Computed values

1. Fe₂Pd₅Au (No. 55), neutral Pd monovacancy (V(Pd)) (site 1 of 3), 32-site supercell, all Δμ = 0 relative to the elemental phases: r²SCAN+rVV10 (remark: doubtful: it includes the strain energy of another functional's geometry) energy of formation 1.71 eV
2. RuAgF6 (P-31c): r2SCAN meta-GGA E_form -1.85 eV per atom
3. YAuBi₂ (No. 123): r²SCAN+SOC DOS near EF (about ±0.4 eV) 0.477 states/eV per atom
4. K3Ta2PbO9 (P-3m1), Rb substituting for K (site 1 of 2), 1 in 6: r2SCAN meta-GGA lattice parameter a 5.782 Å, c 7.084 Å, ⟨dNN⟩ (dopant site, 12-fold coordination) 2.888 Å, relative variation of the volume per atom 0.560 %
5. InTe (No. 12), Pb dopant on an In site (Pb(In)) (site 2 of 3), substitution level 1/18: OFR2 (remark: doubtful: it includes the strain energy of another functional's geometry) ΔE_sub 0.85 eV
6. (110) Pb₂CdSeTe₂ surface (No. 12), 12.5 Å thick film: TPSS theoretical Eg 1.12 eV
7. OsCl₄ (No. 65), vanadium dopant on an Os site, substitution level 1/6: MACE-MPA-0 (machine-learned potential) (remark: doubtful: it includes the strain energy of another functional's geometry) ΔE_sub -3.62 eV
8. (100) GaB₂P₃ surface (No. 44), 8.4 Å thick film: DFT (PBEsol) IP 5.51 eV
9. PbZnTe₂ (No. 160): MACE-MPA-0+D3(BJ) (machine-learned potential) lowest q = 0 optical phonon frequency ν_opt (minus sign if imaginary) 26.01 cm⁻¹
10. CsKZnSn (No. 11), Ge dopant on a Sn site (Ge(Sn)), substitution level 1/8: HISS+SOC theoretical widest band gap in the vicinity of the Fermi level 0.562 eV, theoretical occupied-unoccupied gap 0.562 eV
11. WMo2STe4Se (Cm): r²SCAN+rVV10 density ρ 7.625 g/cc, mean nearest-neighbor separation 2.575 Å, lattice parameter a 17.79 Å, cell length b 3.440 Å, c 7.350 Å, angle β between the conventional lattice vectors a and c 105.1 degrees
12. La₈Ag₂Al (No. 12): optB86b-vdW DOS near EF (about ±0.4 eV) 1.165 states/eV per atom
13. Ge6STe5 (P1): HSE06 hybrid DFT theoretical widest band gap in the vicinity of the Fermi level 0.592 eV, theoretical occupied-unoccupied gap 0.592 eV
14. CrTi2ZrN4 (P4/mmm), Hf substituting for Zr, 1 in 4: HISS net magnetic moment of the simulation cell (spin only) 7.511 μ_B, largest on-site spin moment 2.657 μ_B
15. Sc₃RuCo₂Ga₃ (No. 157), neutral antisite Ru on the Ga sublattice (Ru(Ga)), 27-atom simulation cell: r2SCAN meta-GGA mean outward relaxation of the nearest neighbours around the defect 0.014 Å, displacement d_max of the most displaced host atom 0.136 Å
16. K₂CaSn₂S₄ (No. 12): DFT (PBEsol) (remark: without LO-TO splitting) highest phonon wavenumber at q = 0 (without LO–TO splitting) 311 cm⁻¹
17. (001) Pt₅Ni₇ surface (No. 12), 16.4 Å thick film: r2SCAN meta-GGA total magnetic moment per atom 0.67 μ_B/atom
18. Zr₂MoGe₂ (No. 127): LAK DOS near EF (about ±0.4 eV) 0.328 states/eV per atom
19. (11-20) Zr₄RuAlC₂ surface (No. 187), 4.9 Å thick film: PBEsol+DMFT largest lasting magnetic moment of any d shell in the paramagnetic regime 0.269 μ_B, largest unscreened (instantaneous) d-shell local moment 1.526 μ_B, quasiparticle mass enhancement factor m*/mb 1.114
20. Pd₈Si₂S (No. 12): DFT (PBEsol) θD from the mean sound velocity 269.2 K
21. Ba₂Zn₂AsSbF₂ (No. 99), neutral Sb monovacancy (V(Sb)), 32-site supercell, all Δμ = 0 relative to the elemental phases: mBEEF (remark: doubtful: it includes the strain energy of another functional's geometry) energy of formation 1.97 eV
22. Mg2CuAl, (0001) film, about 13 Å thick (on the ordered crystal's own axes), with Cd for the outermost Mg: HISS DOS near EF (about ±0.2 eV) 0.282 states/eV per atom
23. Rb₂AgCrCl₆ (No. 225), neutral antisite Rb on the Ag sublattice (Rb(Ag)), 40-site supercell, all Δμ = 0 relative to the elemental phases: r2SCAN meta-GGA energy of formation -2.18 eV
24. Ca2Sc2Sb2P (I4/mmm), (100) surface, 7.2 Å film: r2SCAN meta-GGA E_vac − EF 3.30 eV
25. GeP (No. 166), ultrathin sheet, 3-layer: MS1 IP 5.16 eV
26. hexagonal LiO (P63/mmc): GW (G0W0@r²SCAN) theoretical Eg 5.83 eV; vs observed: optical gap = 3.0 eV (powder, 295 K, UV/Vis diffuse reflectance)
27. FeCr2Te4 (C2/m), Sb substituting for Te (5-fold site), 1 in 16: r2SCAN meta-GGA (remark: doubtful) ΔE_sub 0.64 eV
28. InGa₅P₆ (No. 25), Al dopant on a Ga site (Al(Ga)) (site 1 of 3), dopant: Al, 5%: HSE06 hybrid DFT lattice parameter a 3.909 Å, cell length b 11.76 Å, c 5.537 Å, ⟨dNN⟩ (dopant site, 4-fold coordination) 2.372 Å, relative variation of the volume per atom 0.005 %
29. (101) ordered Ta₀.₈Nb₀.₂Ir surface (No. 123), 11.3 Å thick film: PET-OMat-S (machine-learned potential) specific surface energy 2.59 J/m^2
30. ordered ZnS₀.₂Se₀.₄Te₀.₄ (No. 8): r²SCAN+D4 theoretical widest band gap in the vicinity of the Fermi level 1.595 eV, theoretical occupied-unoccupied gap 1.595 eV
31. (10-10) In₅Sn surface (No. 155), 8.2 Å thick film: r2SCAN meta-GGA (remark: doubtful) DOS near EF (about ±0.2 eV) 0.456 states/eV per atom
32. LiTl₂TiCl₆ (No. 148), neutral Ti monovacancy (V(Ti)), 40-site supercell, all Δμ = 0 relative to the elemental phases: r2SCAN meta-GGA (remark: doubtful: the run may have ended in a false, metastable or unconverged electronic or spin state) energy of formation 3.49 eV